First-principles data

According to PBEsol, tetragonal HfSiS (No. 129) (remark: without LO-TO splitting) has a highest Γ-point phonon frequency of 374 cm^-1.
According to PBE, tetragonal Fe$_{6}$PtPd$_{5}$ (No. 123) (-1.6% axial strain in the [100] direction) (remark: doubtful) has an elastic strain energy of 3.080 meV/atom.
At the PBE level, monoclinic ordered Hf$_{0.8}$Zr$_{0.2}$O$_{2}$ (No. 12) (remark: doubtful: it includes the strain energy of another functional's geometry) shows an E$_{f}$ of -3.4 eV atom⁻¹.
According to r2SCAN, a 2D form of platinum ditelluride (+2.25% uniaxial strain along the shortest lattice vector, other dimensions fixed) has an ionization potential of 4.9 eV.
According to r2SCANh, rhombohedral gallium(II) sulfide (No. 166) (+1.2% equibiaxial strain in (0001)) has a calculated bandgap energy of 2.1 eV. In experiments on GaS (3-layer polytype, R-3m), the band gap is 2.55 eV (film, room-temperature photoluminescence).
According to r2SCAN+rVV10, trigonal PtSnSe$_{4}$ (No. 164) (remark: doubtful: it relaxed to a cell whose proportions differ from the given one's by over 8%) has a calculated smallest valence-to-conduction band gap at the same k-point of 1.201 eV.
At the HSE06@PBE level, Cd3Zn3Se2Te4 (P3m1) (+3% uniaxial strain along [1-100]) shows a calculated smallest valence-to-conduction band gap at the same k-point of 0.770 eV.
At the LDA level, a 2D form of germanium monoselenide (uniaxial Δa/a$_{0}$ = +2.4%, with a the shortest lattice vector) (remark: doubtful: the k-points may have missed a band edge, or a crossing of bands) shows a CBM depth below vacuum of 3.8 eV.
At the r2SCAN level, tetragonal Ru$_{4}$HfTaSi$_{4}$ (No. 123) (in the unit cell of Ru$_{4}$HfZrSi$_{4}$) shows an average distance from each atom to its closest neighbor of 2.479 angstrom and an average distance from the Ta site to its 18 nearest neighbors of 3.127 angstrom.
According to PBEsol, 8H-silicon carbide (No. 186) has a hole effective mass (harmonic mean over directions) of 0.627 m0. Experiment gives SiC (phase not stated) a hole mass of 1 m_e.
At the rVV10 level, orthorhombic lead scandium tantalate (No. 25) shows an E$_{f}$ of -2.6 eV atom⁻¹.
At the EAM (force field) level, omega-titanium (+1.6% equibiaxial strain in (11$\bar{2}$0)) (remark: without LO-TO splitting) shows a highest Γ-point phonon frequency of 287 cm^-1.
At the LDA level, GeSiO4 (C2) (+1.6% biaxial strain in the (001) plane, other dimensions held) shows an electron band mass of 0.55 m0.
According to PBE+D3(BJ), trigonal W$_{2}$Re$_{2}$S$_{5}$Se$_{3}$ (No. 156) has a DOS near E$_{F}$ (about ±0.4 eV) of 0.425 states/eV per atom, a spin polarization around the Fermi energy of 16.75 % and a max. atomic spin moment m$_{s}$ of 0.372 Bohr magnetons.
At the RPBE level, a 2D form of ordered Cd$_{0.75}$Zn$_{0.25}$Br$_{2}$ (in the unit cell of Cd$_{3}$ZnCl$_{8}$) shows an ionization potential of 6.6 eV.
According to r2SCAN, rhombohedral Y$_{2}$ScGaN$_{4}$ (No. 166) has a unit-cell parameter a of 3.310 angstrom, a unit cell dimension c of 31.64 angstrom, a mass density of 5.783 g/cc, an average distance from each atom to its closest neighbor of 2.292 angstrom, a distance from yttrium to the closest atom in its first coordination shell of 2.362 angstrom and a longest Y bond length in the first coordination shell of 2.395 angstrom.